Task: estimate the DFT (LDA) result for Pd<sub>2</sub>In (Fd-3m, No. 227).
Answer: volume 16.8 Å³/atom

Task: estimate the r2SCAN+SOC result for Ti<sub>3</sub>W<sub>5</sub> (I-4m2, No. 119).
Answer: D(E) averaged from about 0.2 eV below to about 0.2 eV above E<sub>F</sub> 1.027 states/eV per atom

Q: What does DFT-PBEsol give for IrZn<sub>2</sub> (P-62m, No. 189)?
A: The bulk modulus B is 169 GPa.

Q: What does TASK give for Al<sub>2</sub>Ga<sub>3</sub>N<sub>5</sub> (Imm2, No. 44)?
A: The calculated energy band gap is 3.79 eV.
When Al0.4Ga0.6N (alloy, wurtzite, P63mc) is measured, the band gap is 4.22 eV (film, 295 K, optical transmission).

Q: What does MACE-MPA-0 (machine-learned potential) give for LiFeF<sub>4</sub> (Cmmm, No. 65) (+0.8% uniaxial strain along [100])?
A: The highest Gamma-point phonon wavenumber of the calculated cell is 479.7 1/cm, the ΔE vs. the undeformed cell is 0.365 meV atom⁻¹ and the uniaxial normal stress (compression negative) is 1.198 GPa.

Task: estimate the PET-OMat-S (machine-learned potential) result for Ti<sub>5</sub>MoSb<sub>2</sub> (P-4m2, No. 115).
Answer: formation energy from the elements -0.38 eV atom⁻¹

Task: estimate the TASK result for Ag2PbSiS2Se2 (Fmm2, #42).
Answer: m<sub>e</sub>* 0.39 m₀

Task: estimate the r2SCAN+SOC result for Cs2PbF2At2 (I4/mmm) (at 1.5 GPa).
Answer: volume 33.3 Å³/atom

Task: estimate the DFT-r2SCAN result for Na<sub>2</sub>NiSnTe<sub>4</sub> (I-4, No. 82) (remark: without LO-TO splitting).
Answer: maximum zone-center phonon frequency (no LO-TO splitting) 249 1/cm

Q: What does DFT (LDA) give for B<sub>2</sub>NP (P-4m2, No. 115)?
A: The min. optical phonon freq. at Γ (imag. as negative) is 258.3 1/cm.

Q: What does r2SCAN+SOC give for Sc<sub>3</sub>HfZn<sub>4</sub> (P4/mmm, No. 123)?
A: The formation energy from the elements is -0.37 eV atom⁻¹.

Q: What does HSE06+D3 give for PbBrI (R-3m, No. 166) (+2% biaxial strain in the (0001) plane, other dimensions held)?
A: The calculated minimum direct band gap is 3.097 eV, the ΔE vs. the undeformed cell is 3.156 meV atom⁻¹ and the average in-plane stress (tensile positive) is 0.642 GPa.

Q: What does DFT-r2SCAN give for full-Heusler Ba<sub>2</sub>AuSb?
A: The min. optical phonon freq. at Γ (imag. as negative) is 40.16 1/cm, the mean phonon thermal conductivity κ<sub>ph</sub> at a temperature of 300 K is 0.603 W m⁻¹ K⁻¹ and the mean phonon thermal conductivity κ<sub>ph</sub> at room temperature, excluding phonon-isotope scattering is 0.603 W m⁻¹ K⁻¹.

Task: estimate the QSGW result for wurtzite BN (-3% uniaxial strain along [11-20]).
Answer: calculated energy band gap 6.98 eV
Experimentally, unstrained BN (hexagonal, P63/mmc) has a band gap of 5.9 eV.

Q: What does DFT-r2SCAN give for Na<sub>4</sub>LiI<sub>5</sub> (Immm, No. 71)?
A: The harmonic mean of the directional hole effective masses is 0.822 m₀.

Task: estimate the DFT-HSE06 result for Pt<sub>2</sub>Cd<sub>2</sub>SSe<sub>3</sub> (R3m, No. 160).
Answer: calculated energy band gap 0.00 eV